DFT results

We ran PBE on cubic MnS [Fm-3m] (remark: not the ground state; doubtful) and found that its net moment is 2.12 μB per atom.
We ran PBE on monoclinic ordered In0.4Ga0.6P0.6As0.4 [Cm] (biaxially strained by -2.25% in the (100) plane) and found that its energy relative to the unstrained cell is 10.55 meV/atom and its mean in-plane stress, positive in tension is -3.118 GPa.
We ran HSE06 on monoclinic CuKH2O2 [C2] and found that its calculated smallest direct gap is 4.531 eV.
We ran PBEsol on rhombohedral AlZnScO4 [R3m] and found that its calculated smallest direct gap is 2.486 eV.
Experimentally, WS2 (P63/mmc) has a formation enthalpy of -259.4 kJ/mol (hexagonal, 298 K). We ran PBE+D3(BJ) on WS2 [P63/mmc] and found that its energy of formation is -0.95 eV per atom.
We ran PBEsol on rhombohedral Cr6PGe5 [R32] and found that its density is 7.463 g/cm³, its mean distance to the nearest neighbour is 2.359 Å, its lattice constant a is 5.201 Å, its lattice constant c is 20.12 Å and its mean distance from the Ge site to its 6 nearest neighbours is 2.432 Å.
We ran r²SCAN on Pb2SnSeTe2 [Imm2] (+1.6% biaxial strain in the (010) plane) and found that its lattice constant a is 4.563 Å, its lattice constant b is 6.355 Å, its lattice constant c is 13.82 Å, its density is 7.185 g/cm³, its mean distance to the nearest neighbour is 3.065 Å and its shortest distance from Sn to its first shell of neighbours is 3.077 Å.
We ran PBE on cubic PdNi3 [Fm-3m] (under an applied pressure of 2 GPa) and found that its volume is 12.1 Å³ per atom.
We ran r²SCAN on orthorhombic ZnPt3O6 [Cmmm] (uniaxial strain ∥ [100]: +1.5%) and found that its volume is 11.4 Å³ per atom.
We ran GFN1-xTB (tight binding) on monoclinic ordered GaP0.5As0.5 [Cm] (biaxially strained by +2.4% in the (010) plane) and found that its volume is 25.2 Å³ per atom.
We ran PBE on monoclinic ordered MgS0.25Se0.25Te0.5 [Pm] (remark: doubtful) and found that its hole mass (harmonic mean over directions) is 0.441 m_e.
When tetragonal SiS2 [I-42d] is calculated with PBEsol+D3, the calculated band gap is 2.44 eV.
When trigonal WVSSe3 [P3m1] is calculated with PBE+D3(BJ), the volume is 18.9 Å³ per atom.
We ran SevenNet-l3i5+D3(BJ) (machine-learned potential) on orthorhombic ordered Ba0.5Sr0.5HfO3 [Pmm2] (biaxially strained by +3% in the (100) plane) and found that its volume is 14.9 Å³ per atom.
When K2RuMoO6 [P4/mmm] is calculated with PBE, the elastic constant C33 is 338.5 GPa, the elastic constant C44 is 92.14 GPa, the Poisson's ratio (Hill average) is 0.242, the longitudinal speed of sound in a polycrystal is 7.850 km/s, the transverse speed of sound in a polycrystal is 4.580 km/s and the elastic Debye temperature is 657.8 K.
We ran PET-OMAD-S (machine-learned potential) on TlBiSe2 [R-3m] (-2.4% biaxial strain in the (0001) plane) and found that its energy relative to the unstrained cell is 5.483 meV/atom and its mean in-plane stress, positive in tension is -1.217 GPa.
When tetragonal MoZrHfN3 [I4mm] is calculated with MACE-MPA-0 (machine-learned potential), the lowest optical phonon at the zone centre (negative if imaginary) is 83.86 cm⁻¹.
When rhombohedral Pb3Si3N8 [R-3m] is calculated with PET-MAD-S 1.6 (machine-learned potential), the energy of formation is 0.30 eV per atom.
Experiment gives AgI (F-43m) a volume of 34.31 Å³/atom (diffraction). We ran SCAN on AgI [F-43m] (started as zinc blende) and found that its volume is 35.3 Å³ per atom.
We ran PBEsol on hexagonal GaLi2 [P-62m] and found that its density of states at the Fermi level is 0.277 states/eV per atom.
We ran PW91 on orthorhombic W3Nb [Cmmm] (biaxially strained by +1.5% in the (001) plane) and found that its density of states within about 0.2 eV of the Fermi level is 0.418 states/eV per atom, its energy relative to the unstrained cell is 10.06 meV/atom and its mean in-plane stress, positive in tension is 6.246 GPa.
We ran PBE on tetragonal AlRuLa2O6 [I4/m] (biaxially strained by +0.5% in the (001) plane) and found that its net moment is 0.10 μB per atom.
We ran HSE06 on trigonal ZnPbSSe [P3m1] and found that its calculated smallest direct gap is 2.284 eV.
We ran r²SCAN on Ti2AlN [P63/mmc] (-2% biaxial strain in the (0001) plane) and found that its density of states within about 0.2 eV of the Fermi level is 0.435 states/eV per atom.